First-principles data

r2SCAN meta-GGA gives orthorhombic Ca₂RuSi₂ (Immm) a formation energy per atom of -0.6 eV atom⁻¹.

As measured, K2Pb3(CO3)3F2 (P63/mmc) has an optical gap of 4.32 eV (powder, UV-vis diffuse reflectance). HSE06 hybrid DFT predicts that hexagonal K₂Pb₃(CO₃)₃F₂ (P6₃/mmc) has a theoretical energy gap of 4.6 eV.